TiMo2S3Se3 (Cm) by HSE06+D3(BJ) → calculated gap between filled and empty levels 0.573 eV
Mg4YAg (Pmma), (001) surface, 7.6 Å film by LDA → density of states within about 0.2 eV of the Fermi level 0.968 states/eV per atom
ZrTiSeTe3 (Pm), Al substituting for Ti, 1 in 4 by HSE06+D3(BJ) (remark: doubtful: the average over energy may be far from the value at the Fermi level itself, and can even change the other way) → density of states within about 0.4 eV of the Fermi level 0.179 states/eV per atom
monoclinic VMoS2TeSe (#6) by r2SCAN+D3(BJ) → net moment 0.1 μB per atom
MgAgAs-type TiPtGe, tungsten atom occupying a titanium lattice site, 1 in 8 by HSE06 (remark: doubtful: a hybrid seldom loses a moment, so this one has probably kept a false state from its start) → calculated widest gap near the Fermi level 1.406 eV, calculated gap between filled and empty levels 0.000 eV, net spin moment of the cell 0.000 μB, largest spin moment on one atom 0.000 μB
rhombohedral CrGa2AlO6 (#146) by r2SCAN → largest spin moment on one atom 2.564 μB
tetragonal ScZr3Cu4 (#123) by PBEsol (remark: without LO-TO splitting) → top optical phonon 222 cm⁻¹
orthorhombic Al3PAsSb (#20), magnesium atom occupying an aluminum lattice site (next to 2 P and 2 Sb), 1 in 12 by PBEsol → substitution energy 0.7 eV
TaSnSSe3, two-dimensional crystal by r2SCAN (remark: doubtful) → work function 5.3 eV
Y3Cu2Al (P4/mmm), neutral Al vacancy, 24-atom cell, from the pure elements by PBEsol → defect formation energy 1.7 eV
Ga2Sn2Bi (I4/mmm) by r2SCAN+rVV10 → density of states within about 0.2 eV of the Fermi level 0.557 states/eV per atom
Mg4Au3Cu (R-3m) by BEEF-vdW → density of states within about 0.2 eV of the Fermi level 0.285 states/eV per atom
hexagonal Mo4AlGeC2 (#187), neutral nitrogen at an interstitial site, 32-atom cell by mTASK → density of states within about 0.4 eV of the Fermi level 0.481 states/eV per atom
hexagonal Ni3Fe (#194), (0001) slab, 8.0 Å film by LDA (VWN) → net moment 1.1 μB per atom
Fe4Pt2Pd2Ni, (100) film, about 11 Å thick (on the ordered crystal's own axes) by r2SCAN → density of states within about 0.2 eV of the Fermi level 0.695 states/eV per atom, spin polarisation near the Fermi level -50.76 %, largest spin moment on one atom 3.231 μB
CaCoO2 (Cmmm) by r2SCAN (remark: doubtful) → energy of formation -2.0 eV per atom
trigonal VNbCSn (#164), molybdenum atom occupying a vanadium lattice site, 1 in 8 by PET-OMat-S (machine-learned potential) → substitution energy 0.6 eV
orthorhombic MgZrTiO5 (#36) by SevenNet-0 (machine-learned potential) → energy of formation -3.1 eV per atom
monoclinic Mg4Ni5Sn6 (#8), neutral vacant magnesium site (site 3 of 4), 45-atom cell by BEEF-vdW → density of states within about 0.4 eV of the Fermi level 0.489 states/eV per atom
tetragonal Hf3RuPd2 (#123) by HSE06 → calculated band gap 0.0 eV
tetragonal SrAuAs (#109), (110) slab, 7.7 Å film by HSE03 → calculated smallest direct gap 0.788 eV
orthorhombic NbPd3 (#59) by PBEsol → volume 15 Å³ per atom [observed: NbPd3 (I4/mmm): volume 15.01 Å³/atom (diffraction)]
trigonal SrMgAu2Zn2 (#164), (11-20) slab, 9.0 Å film by r2SCAN → work function 3.6 eV
tetragonal BaCaNi2Si2 (#99), gold atom occupying a nickel lattice site, 1 in 8 by HSE06 → density of states within about 0.4 eV of the Fermi level 0.502 states/eV per atom
YMnVSi2 (I-4m2) by PBEsol (remark: doubtful) → lowest optical phonon at the zone centre (negative if imaginary) 124.6 cm⁻¹
orthorhombic Mo3Ag (#65), (010) slab, 6.5 Å film by HSE06 → density of states within about 0.2 eV of the Fermi level 0.682 states/eV per atom
MnFeAu4Ag12 (P-1) by PBEsol → energy of formation 0.1 eV per atom
ζ-V2O5 (C2/m), neutral H interstitial, 42-atom cell by r2SCAN → largest shift of a host atom 0.166 Å
orthorhombic TaRu3Co2Al4 (#38), (010) slab, 8.4 Å film by PBEsol → density of states within about 0.2 eV of the Fermi level 0.669 states/eV per atom, spin polarisation near the Fermi level -1.77 %, largest spin moment on one atom 0.301 μB
trigonal HfZrC (#156), neutral vacant hafnium site, 27-atom cell by r2SCAN → mean outward shift of the defect site's first shell of neighbours 0.145 Å, largest shift of a host atom 0.145 Å
La2Zr2O7 (Fd-3m), Lu substituting for Zr, 1 in 8 by r2SCAN → net spin moment of the cell 1 μB, largest spin moment on one atom 0.109 μB
trigonal Cd3SSe2 (#156), neutral vacant sulfur site (site 1 of 2), 36-atom cell by r2SCAN → mean outward shift of the defect site's first shell of neighbours -0.349 Å, largest shift of a host atom 0.842 Å